{"formula": "tetragonal FeTe", "xc": "DFT (LDA)", "cell volume per atom [Å³ per atom]": 19.9, "lab value": "FeTe (P63/mmc): volume = 17.67 Å³/atom (diffraction)"}
{"formula": "ordered SnS₀.₅Se₀.₅", "sg": "R3̄m, #166", "xc": "DFT-PBEsol", "cell volume per atom [Å³ per atom]": 25.0}